Simulation summary

CuAgP2O4 in P1, on the lattice of CuAgAs2O4 by evGW0@PBEsol -> calculated band gap E_g 4.62 eV
SnGe2SSe2 in P3m1 by PBEsol (remark: doubtful: the cell is unstable against strain in DFT) -> C11 108.2 GPa, C12 24.16 GPa, C13 32.70 GPa, C33 55.69 GPa, C44 5.00 GPa
NiPdSi in P4/nmm by SevenNet-0 (machine-learned potential) -> C44 24.25 GPa, Hill-averaged Poisson ratio 0.416, aggregate compressional wave velocity V_P 5.325 km/s, isotropic aggregate V_S 2.023 km/s, Debye temperature (elastic) 290.7 K
CoPtPdCu in F-43m by LDA -> electronic density of states near the Fermi level (within about 0.2 eV) 1.588 states/eV per atom, mean Fermi velocity ⟨v_F⟩ 1.668 10⁵ m/s, DOS spin polarization near E_F -85.25 %, largest on-site spin moment 1.959 μ_B
ScNi in Pm-3m by LDA -> electronic density of states near the Fermi level (within about 0.2 eV) 0.684 states/eV per atom, mean Fermi velocity ⟨v_F⟩ 5.758 10⁵ m/s
NbMnGa in I4mm by PBEsol -> wavenumber of the lowest-lying optical phonon at the Brillouin zone centre (negative if imaginary) 135.4 cm⁻¹
cuprous phosphate (Cu3PO4) in P-3m1 by MACE-MPA-0 (machine-learned potential) (remark: doubtful: it includes the strain energy of another functional's geometry) -> enthalpy of formation -1.23 eV/atom
ScVMo4 in C2/m by PBEsol -> mean atomic volume 15.5 Å3/atom
AgNCO in Cm by rVV10 -> enthalpy of formation -0.29 eV/atom
MgSc2O in R-3m by HSE12 -> calculated band gap E_g 0.00 eV
FeCu3Ni3 in R3m by BEEF-vdW -> net magnetic moment μ 0.57 μB per atom
CuNi2In in I-4m2, constrained to the PtNi2In lattice by r2SCAN -> electronic density of states near the Fermi level (within about 0.2 eV) 0.612 states/eV per atom, mean Fermi velocity ⟨v_F⟩ 4.785 10⁵ m/s, largest on-site spin moment 0.000 μ_B
Sr3CaS4 in P4/mmm by r2SCAN -> Debye temperature (elastic) 364.0 K
Ga4AlBN4Sb2 in Cm by HSEsol -> electronic density of states near the Fermi level (within about 0.4 eV) 0.112 states/eV per atom
Zr2IrAu in Pmc21 by PBEsol -> electronic density of states near the Fermi level (within about 0.2 eV) 0.611 states/eV per atom
LiO2Cl in P42/ncm by SevenNet-l3i5+D3(BJ) (machine-learned potential) -> enthalpy of formation -0.84 eV/atom
ScZn3AlO6 in R3m, -1.5% (11-20) biaxial strain by HSE06 -> unit-cell parameter c 40.61 Å, ρ_calc 4.945 g/cm^3, mean nearest-neighbour (NN) spacing 1.934 Å, minimum first-shell coordination distance d_min of O 1.857 Å, maximum first-shell bond length around oxygen 2.133 Å, strain along the (11-20) plane normal 1.500 %
AuAg2Sn4 in C2/m by PBEsol -> incompressibility 76 GPa
Fe6PtPdNi2 in P4mm by MACE-MPA-0 (machine-learned potential) -> enthalpy of formation -0.03 eV/atom
Ca2ScTaO6 in P4/mmm, constrained to the Sr2ScTaO6 lattice by PBEsol0 -> calculated band gap E_g 3.94 eV
disilver telluride (Ag2Te) in Cmcm by HSE06 (remark: doubtful: it relaxed to a cell whose proportions differ from the given one's by over 8%) -> incompressibility 20 GPa [measured: Ag2Te (monoclinic beta-Ag2Te, P21/c): bulk modulus 66.48 GPa (powder, 300 K, high-pressure XRD)]
CoGaGe in Pnma, -1.5% (001) biaxial strain by LDA -> electronic density of states near the Fermi level (within about 0.4 eV) 0.596 states/eV per atom
tetragonal scheelite bismuth vanadium tetraoxide, (001) biaxial strain, ε_∥ = +1.6%, ε_⊥ = 0 by HSE06 -> calculated minimum direct band gap 3.577 eV, orientationally averaged effective hole mass (harmonic average) 1.105 m0, strain energy 6.652 meV/atom, avg. in-plane stress (+ = tension) 5.056 GPa
BaCuSeF in P4/nmm by PBEsol (remark: without LO-TO splitting) -> maximum zone-center phonon frequency (no LO-TO splitting) 272 cm⁻¹
Ag7Al in Fmmm by optB88-vdW (remark: doubtful: it includes the strain energy of another functional's geometry) -> enthalpy of formation -0.03 eV/atom
NaCd2InS4 in Cm by PBEsol -> enthalpy of formation -0.72 eV/atom
SnMgSe2 in Pmmn by vdW-DF2 -> mean atomic volume 32.4 Å3/atom
La5Ag2Sn in I4/mcm by PBEsol -> electronic density of states near the Fermi level (within about 0.4 eV) 1.336 states/eV per atom, G_H 16.05 GPa, Hill Young's modulus E_H 43.09 GPa, C11 67.98 GPa, C12 39.30 GPa, C13 34.11 GPa
C15 ZrCo2 in Fd-3m, +1.5% biaxial strain in the (001) plane by PBEsol -> mean atomic volume 13.3 Å3/atom [measured: unstrained ZrCo2 (Fd-3m): volume 13.89 Å³/atom (diffraction)]
TiMoGe in Pnma, at 7.5 gigapascals by r2SCAN -> lattice constant a 6.708 Å, lattice parameter b 3.345 Å, unit-cell parameter c 8.142 Å, ρ_calc 7.870 g/cm^3, mean nearest-neighbour (NN) spacing 2.536 Å, minimum first-shell coordination distance d_min of Ti 2.606 Å
TaNb2MoS8 in Pmm2, +1% uniaxial strain along [100] by r2SCAN+D3(BJ) -> electronic density of states near the Fermi level (within about 0.4 eV) 0.539 states/eV per atom, strain energy 0.997 meV/atom, σ (uniaxial, tension positive) 1.745 GPa
NbPtCu4 in F-43m, +3.6% biaxial strain in the (001) plane by SG4 -> electronic density of states near the Fermi level (within about 0.2 eV) 0.606 states/eV per atom, strain energy 31.67 meV/atom, avg. in-plane stress (+ = tension) 10.76 GPa